Relaxed structures from a DFT study of interstitial Cr in MoS2 (R3m)

They can include metastable forms and reference structures, such as a clean host or a free molecule. Learned potentials proposed many of the starting structures, and made any amorphous part.

A periodic cell (CrMo16S32, charge -4), relaxed in HSE06 with forces of up to 0.12 eV/Å left:
49
Lattice="6.3508 -3.6667 -6.1949 0 7.3333 -6.1949 6.3508 3.6667 6.1949" pbc="T T T"
S 7.893 0.908 -7.791
S 3.173 3.675 -7.748
S 6.352 3.674 -7.748
S 9.545 3.718 -7.727
S 7.929 6.402 -7.745
S 11.109 6.45 -7.506
Mo 4.762 -0.891 -6.211
Mo 7.872 -0.894 -6.233
Mo 6.334 1.827 -6.228
Mo 9.397 1.866 -6.24
Mo 1.6 4.588 -6.193
Mo 4.762 4.581 -6.217
Mo 7.921 4.592 -6.193
Mo 3.169 7.295 -6.22
Mo 6.35 7.296 -6.22
Mo 11.129 4.531 -6.12
Mo 0.123 7.349 -6.125
Mo 9.392 7.357 -6.126
S 6.329 -1.784 -4.651
S 4.764 0.937 -4.676
S 7.9 0.909 -4.675
S 3.195 3.655 -4.68
S 6.331 3.654 -4.68
S 4.761 6.415 -4.677
S 9.488 3.654 -4.638
S 1.656 6.377 -4.616
S 7.864 6.379 -4.617
S 11.108 6.447 -4.626
S 4.76 -0.921 -1.564
S 3.135 1.825 -1.562
S 6.387 1.829 -1.558
S 7.986 4.577 -1.598
S 11.114 4.583 -1.575
S 9.553 1.81 -1.543
S 12.672 1.806 -1.539
S 4.765 4.578 -1.507
S 6.336 7.382 -1.54
S 7.94 10.068 -1.549
Mo 4.757 2.643 -0.039
Mo 8.007 2.78 -0.04
Mo 6.485 5.537 -0.046
Mo 9.545 5.494 -0.033
S 6.486 1.779 1.544
S 9.545 1.886 1.546
S 7.981 4.577 1.52
S 4.766 4.691 1.451
S 3.027 1.768 1.555
S 6.395 7.316 1.565
Cr 4.754 2.753 2.657

A periodic cell (CrMo16S32, net moment 4 μB), relaxed in DD-RSH-CAM with forces of up to 0.15 eV/Å left:
49
Lattice="6.3508 -3.6667 -6.1949 0 7.3333 -6.1949 6.3508 3.6667 6.1949" pbc="T T T"
Cr 7.945 4.567 -9.19
S 7.941 0.918 -7.736
S 6.279 3.633 -7.707
S 11.116 6.416 -7.736
Mo 3.176 1.834 -6.193
Mo 6.352 1.803 -6.189
Mo 4.719 4.603 -6.189
Mo 7.956 4.565 -6.207
S 6.338 -1.825 -4.699
S 4.759 0.913 -4.657
S 7.942 0.901 -4.661
S 3.167 3.658 -4.653
S 6.346 3.67 -4.679
S 9.541 3.66 -4.675
S 1.586 6.401 -4.7
S 4.745 6.427 -4.66
S 7.934 6.413 -4.682
S 11.13 6.422 -4.66
S 12.689 1.84 -1.551
S 4.757 -0.912 -1.541
S 7.934 -0.843 -1.513
S 3.19 1.844 -1.549
S 6.356 1.846 -1.544
S 9.524 1.84 -1.54
S 4.78 4.582 -1.542
S 7.942 4.579 -1.53
S 11.106 4.582 -1.539
S 3.256 7.29 -1.517
S 6.362 7.321 -1.544
S 9.517 7.321 -1.544
S 7.938 10.069 -1.548
Mo 3.184 0.001 -0.027
Mo 6.312 0.03 0.006
Mo 9.557 0.016 0.006
Mo 7.939 2.745 0.001
Mo 1.587 2.757 -0.03
Mo 4.792 2.767 -0.014
Mo 11.096 2.762 -0.014
Mo 3.188 5.467 0.006
Mo 6.356 5.499 0.001
Mo 7.941 8.215 -0.015
Mo 4.801 8.261 0.005
S 3.192 1.847 1.495
S 6.352 1.845 1.54
S 9.529 1.838 1.537
S 4.777 4.579 1.539
S 7.942 4.579 1.534
S 6.362 7.324 1.542
Mo 6.34 3.665 6.167

A periodic cell (CrMo16S32, charge -2, net moment 2 μB), relaxed in DD-RSH-CAM with forces of up to 0.23 eV/Å left:
49
Lattice="6.3508 -3.6667 -6.1949 0 7.3333 -6.1949 6.3508 3.6667 6.1949" pbc="T T T"
S 7.918 0.925 -7.774
S 6.357 3.669 -7.758
S 9.548 3.703 -7.716
S 7.943 6.406 -7.743
S 11.092 6.434 -7.446
Mo 4.762 -0.908 -6.199
Mo 7.878 -0.894 -6.232
Mo 6.337 1.838 -6.23
Mo 9.486 1.852 -6.237
Mo 1.595 4.582 -6.195
Mo 4.763 4.574 -6.229
Mo 7.918 4.587 -6.198
Mo 3.17 7.282 -6.237
Mo 6.34 7.293 -6.238
Mo 0.107 7.343 -6.107
S 4.765 0.94 -4.679
S 7.92 0.925 -4.694
S 3.197 3.657 -4.684
S 6.329 3.656 -4.683
S 4.759 6.406 -4.692
S 6.338 -1.787 -4.634
S 9.483 3.644 -4.646
S 1.657 6.38 -4.616
S 7.853 6.382 -4.625
S 11.097 6.431 -4.606
S 4.757 -0.932 -1.586
S 3.154 1.83 -1.553
S 6.366 1.837 -1.561
S 4.766 4.579 -1.556
S 7.966 4.592 -1.585
S 11.116 4.573 -1.566
S 9.517 7.339 -1.562
S 9.55 1.819 -1.545
S 12.672 1.796 -1.531
S 6.345 7.353 -1.54
S 7.914 10.069 -1.548
Mo 4.764 2.725 -0.028
Mo 7.995 2.781 -0.04
Mo 6.409 5.516 -0.043
Mo 9.541 5.503 -0.036
Mo 9.389 0.058 0.087
Mo 4.806 8.168 0.09
S 3.069 1.781 1.472
S 6.455 1.785 1.473
S 7.966 4.591 1.502
S 4.766 4.705 1.485
S 9.534 1.906 1.572
S 6.414 7.287 1.573
Cr 4.762 2.75 2.724

A periodic cell (CrMo16S32, charge -4), relaxed in DD-RSH-CAM:
49
Lattice="6.3508 -3.6667 -6.1949 0 7.3333 -6.1949 6.3508 3.6667 6.1949" pbc="T T T"
Mo 6.389 3.679 -12.332
S 7.92 0.922 -7.768
S 6.365 3.677 -7.745
S 11.112 6.409 -7.679
Mo 7.926 -0.877 -6.228
Mo 6.349 1.832 -6.219
Mo 9.476 1.819 -6.226
Mo 4.763 4.594 -6.218
Mo 7.962 4.599 -6.207
Mo 3.191 7.302 -6.241
Mo 6.333 7.302 -6.243
Mo 11.114 4.54 -6.134
Mo 9.488 7.346 -6.137
S 6.36 -1.792 -4.653
S 4.762 0.926 -4.68
S 7.925 0.916 -4.66
S 9.495 3.623 -4.654
S 3.172 3.671 -4.692
S 6.352 3.671 -4.69
S 1.633 6.417 -4.65
S 4.763 6.426 -4.679
S 7.892 6.418 -4.652
S 11.112 6.41 -4.632
S 4.76 -0.927 -1.581
S 3.168 1.834 -1.556
S 6.351 1.835 -1.557
S 7.955 4.59 -1.577
S 11.114 4.575 -1.554
S 9.508 7.345 -1.55
S 7.976 -0.91 -1.545
S 9.525 1.804 -1.529
S 4.761 4.589 -1.54
S 3.203 7.344 -1.53
S 6.32 7.344 -1.53
Mo 4.758 2.741 -0.046
Mo 11.113 2.743 -0.007
Mo 7.95 2.793 -0.037
Mo 6.404 5.484 -0.033
Mo 9.528 5.498 -0.026
Mo 7.913 8.267 -0.012
S 9.513 1.876 1.54
S 7.952 4.582 1.535
S 6.38 7.287 1.54
S 3.131 1.814 1.63
S 6.392 1.816 1.623
S 4.763 4.622 1.637
Cr 4.766 2.724 2.593
S 7.897 2.758 4.649
S 6.35 5.47 4.668

A periodic cell (CrMo16S32, charge -4), relaxed in DD-RSH-CAM:
49
Lattice="6.3508 -3.6667 -6.1949 0 7.3333 -6.1949 6.3508 3.6667 6.1949" pbc="T T T"
S 6.355 3.674 -7.75
S 9.545 3.729 -7.735
S 7.94 6.401 -7.74
S 11.107 6.447 -7.465
Mo 4.762 -0.892 -6.208
Mo 7.873 -0.9 -6.235
Mo 6.337 1.831 -6.231
Mo 9.412 1.891 -6.242
Mo 1.597 4.583 -6.191
Mo 4.763 4.58 -6.222
Mo 7.924 4.587 -6.191
Mo 3.169 7.292 -6.224
Mo 6.352 7.295 -6.225
Mo 11.127 4.511 -6.112
Mo 0.12 7.365 -6.113
Mo 9.396 7.377 -6.114
S 4.764 0.942 -4.681
S 7.909 0.911 -4.684
S 3.197 3.654 -4.682
S 6.329 3.654 -4.682
S 4.761 6.414 -4.682
S 6.329 -1.771 -4.641
S 9.484 3.657 -4.624
S 1.659 6.374 -4.616
S 7.862 6.376 -4.617
S 11.108 6.441 -4.613
S 4.761 -0.924 -1.57
S 3.128 1.814 -1.57
S 6.393 1.819 -1.569
S 1.551 4.575 -1.595
S 7.977 4.577 -1.597
S 11.115 4.583 -1.573
S 9.52 7.342 -1.555
S 9.556 1.813 -1.546
S 12.669 1.807 -1.541
S 4.763 4.57 -1.513
S 6.335 7.392 -1.548
S 7.929 10.067 -1.544
Mo 4.758 2.623 -0.042
Mo 8.005 2.77 -0.043
Mo 9.542 5.498 -0.037
Mo 6.469 5.558 -0.049
S 4.765 4.678 1.427
S 3.028 1.766 1.529
S 6.489 1.774 1.521
S 7.971 4.577 1.51
S 9.545 1.901 1.557
S 6.399 7.318 1.578
Cr 4.757 2.741 2.696

A periodic cell (CrMo16S32, charge -3, net moment 1 μB), relaxed in DD-RSH-CAM with forces of up to 0.11 eV/Å left:
49
Lattice="6.3508 -3.6667 -6.1949 0 7.3333 -6.1949 6.3508 3.6667 6.1949" pbc="T T T"
S 7.913 0.926 -7.778
S 6.355 3.69 -7.757
S 9.53 3.694 -7.75
S 8 6.42 -7.707
S 11.106 6.371 -7.455
Mo 4.762 -0.892 -6.197
Mo 7.869 -0.89 -6.235
Mo 3.189 1.854 -6.233
Mo 6.344 1.854 -6.233
Mo 9.46 1.884 -6.24
Mo 4.763 4.597 -6.226
Mo 7.944 4.558 -6.196
Mo 3.146 7.305 -6.228
Mo 6.372 7.312 -6.229
Mo 6.366 -3.556 -6.103
S 7.919 0.928 -4.701
S 4.766 0.962 -4.684
S 3.198 3.67 -4.682
S 6.33 3.672 -4.682
S 1.594 6.383 -4.652
S 4.76 6.428 -4.695
S 7.921 6.39 -4.652
S 6.332 -1.736 -4.606
S 9.47 3.627 -4.614
S 11.107 6.378 -4.608
S 4.759 -0.907 -1.565
S 3.11 1.81 -1.577
S 6.405 1.821 -1.573
S 9.565 1.836 -1.556
S 12.66 1.832 -1.552
S 7.97 4.593 -1.585
S 11.117 4.591 -1.564
S 6.35 7.352 -1.564
S 9.521 7.356 -1.563
S 4.764 4.533 -1.526
S 7.862 10.082 -1.51
Mo 4.752 2.596 -0.045
Mo 8.012 2.784 -0.043
Mo 6.427 5.546 -0.046
Mo 7.928 8.212 -0.001
Mo 9.497 0.115 0.089
Mo 4.779 8.075 0.081
S 4.766 4.622 1.427
S 3.019 1.764 1.517
S 6.495 1.777 1.511
S 7.967 4.595 1.493
S 9.542 1.933 1.59
S 6.415 7.283 1.59
Cr 4.755 2.698 2.714

A periodic cell (CrMo16S32, charge -2, net moment 4 μB), relaxed in DD-RSH-CAM with forces of up to 0.16 eV/Å left:
49
Lattice="6.3508 -3.6667 -6.1949 0 7.3333 -6.1949 6.3508 3.6667 6.1949" pbc="T T T"
Cr 7.946 4.568 -9.168
S 4.761 6.409 -7.751
S 4.755 0.921 -7.717
S 6.281 3.626 -7.708
Mo 6.394 1.794 -6.185
Mo 9.485 1.796 -6.185
Mo 4.726 4.604 -6.192
Mo 7.941 4.568 -6.197
S 6.35 -1.827 -4.692
S 4.753 0.918 -4.669
S 3.164 3.664 -4.657
S 6.343 3.665 -4.673
S 9.54 3.666 -4.675
S 1.588 6.421 -4.696
S 4.746 6.416 -4.651
S 7.942 6.425 -4.681
S 11.136 6.418 -4.651
S 7.938 0.892 -4.632
S 3.184 1.842 -1.552
S 12.693 1.84 -1.561
S 1.587 4.578 -1.571
S 7.938 4.575 -1.556
S 4.769 10.076 -1.557
S 7.94 10.079 -1.552
S 7.941 -0.836 -1.512
S 6.362 1.84 -1.543
S 9.518 1.844 -1.536
S 4.77 4.589 -1.523
S 3.252 7.293 -1.509
S 6.364 7.321 -1.549
S 9.517 7.321 -1.549
Mo 3.208 -0.003 -0.031
Mo 6.293 0.015 0.006
Mo 9.591 0.014 0.005
Mo 12.673 0 -0.033
Mo 4.792 2.748 -0.015
Mo 11.105 2.749 -0.014
Mo 1.581 2.772 -0.033
Mo 7.934 2.767 0
Mo 6.395 5.496 -0.001
Mo 9.482 5.499 -0.002
Mo 7.943 8.219 -0.021
Mo 4.809 8.274 0.003
S 3.18 1.843 1.497
S 6.359 1.838 1.543
S 9.521 1.841 1.536
S 4.774 4.583 1.526
S 6.369 7.33 1.539
S 7.939 4.581 1.553

A periodic cell (CrMo16S32, charge -4, net moment 4 μB), relaxed in DD-RSH-CAM with forces of up to 0.14 eV/Å left:
49
Lattice="6.3508 -3.6667 -6.1949 0 7.3333 -6.1949 6.3508 3.6667 6.1949" pbc="T T T"
Cr 7.958 4.568 -9.158
S 4.763 0.951 -7.713
S 6.266 3.625 -7.685
Mo 6.476 1.751 -6.189
Mo 7.933 4.574 -6.191
Mo 4.67 4.65 -6.191
Mo 11.166 4.724 -6.185
Mo 3.289 7.304 -6.225
Mo 6.223 7.293 -6.188
Mo 9.668 7.322 -6.187
S 6.342 -1.803 -4.693
S 4.759 0.953 -4.681
S 9.562 3.643 -4.697
S 3.128 3.676 -4.662
S 6.318 3.654 -4.692
S 7.946 6.436 -4.694
S 1.581 6.458 -4.723
S 7.968 0.848 -4.592
S 4.742 6.395 -4.568
S 11.151 6.449 -4.558
S 4.764 -0.951 -1.632
S 3.185 1.827 -1.554
S 12.683 1.864 -1.555
S 1.613 4.543 -1.615
S 7.938 4.584 -1.568
S 1.581 -0.883 -1.524
S 7.946 -0.832 -1.481
S 6.369 1.819 -1.53
S 9.525 1.843 -1.536
S 4.782 4.556 -1.539
S 3.269 7.279 -1.48
S 6.334 7.324 -1.529
S 9.483 7.343 -1.545
Mo 12.604 0.016 -0.03
Mo 4.786 2.735 -0.012
Mo 1.585 2.769 -0.035
Mo 7.95 2.789 -0.01
Mo 11.097 2.772 -0.011
Mo 3.14 5.378 0.004
Mo 6.376 5.461 -0.01
Mo 9.464 5.528 -0.008
Mo 7.919 8.241 -0.014
S 3.179 1.827 1.5
S 6.372 1.825 1.521
S 9.522 1.849 1.527
S 4.79 4.559 1.528
S 6.339 7.318 1.519
S 7.937 4.584 1.55
S 4.774 2.764 4.553
